Calculated properties

| crystal | symmetry | method | volume [Å³ per atom] | measured |
|---|---|---|---|---|
| monoclinic Sc4Hf2Al3N3 | C2/c, #15 | r2SCAN | 16.0 | - |
| tetragonal Sr8CrRh3O16 | I-42m, #121 | r2SCAN | 13.4 | - |
| orthorhombic V6Mo5Ir | Immm, #71 | r2SCAN | 14.2 | - |
| hexagonal TbNb6Sn6 | P6/mmm, #191 | r2SCAN | 21.4 | volume = 21.12 Å³/atom (293 K, diffraction) |
| monoclinic TaSbO5 | P21/m, #11 | r2SCAN | 17.4 | - |
| PdInTaO6 | P42nm | r2SCAN | 11.7 | - |
| tetragonal MnRh3Pt12 | P4/mmm, #123 | r2SCAN | 14.9 | - |
| orthorhombic NbNi2Ir | Pmmn, #59 | r2SCAN | 13.1 | - |
| SrCaAg2As2 | P-3m1 | r2SCAN | 23.6 | - |
| cubic CaLaPdAu | F-43m, #216 | r2SCAN | 24.2 | - |
| YScSe3 | C2/m | r2SCAN+rVV10 | 25.9 | - |
| monoclinic ScIn2Br5 | C2/c, #15 | r2SCAN+rVV10 | 30.5 | - |
| tetragonal Mg2Ni5AlB2 | P4/mbm, #127 | r2SCAN | 10.9 | - |
| tetragonal K3Cu2MgF9 | P4/mmm, #123 | r2SCAN | 12.8 | - |
| orthorhombic Mn3Zn11 | Immm, #71 | r2SCAN | 14.7 | - |
| cubic Cs2AgLuF6 | Fm-3m, #225 | r2SCAN | 19.2 | - |